Formula & Symmetry & Case & Theory & Remark & Result & lab value \\
\hline
cobalt hafnium zirconium silicide (Co$_4$HfZrSi$_4$) & Cmmm, orthorhombic & - & PBE & doubtful: it includes the strain energy of another functional's geometry & formation energy -0.73 eV atom⁻¹ & - \\
Si & - & - & WC & - & theoretical band gap E$_g$ 0.49 eV & band gap 1.1 eV (diamond structure, 0 K) \\
hexagonal Y2O2S & P-3m1 & - & LDA & doubtful: it includes the strain energy of another functional's geometry & formation energy -3.57 eV atom⁻¹ & - \\
Li2ClBr & P3m1 & (11-20) surface, 12.0 Å film & PBE & - & electron affinity χ 1.86 eV & - \\
A-type Gd$_2$O$_3$ & - & - & PET-OMat-S+D3(BJ) (machine-learned potential) & - & cell volume per atom 14.1 Å³/atom & Gd2O3 (Ia-3): volume 15.70 Å³/atom (diffraction) \\
BaSr$_3$O$_2$I$_4$ & Cm, monoclinic & - & HSE06@PBE & - & theoretical band gap E$_g$ 4.41 eV & - \\
InAlPAs & P3m1, trigonal & - & PET-OMat-S+D3(BJ) (machine-learned potential) & - & bulk modulus B$_0$ 67 GPa & - \\
zirconium tin selenide (ZrSnSe$_4$) & P-3m1, trigonal & - & PBE+D3(BJ) & - & lattice parameter a 3.788 Å; c-axis length 12.09 Å & - \\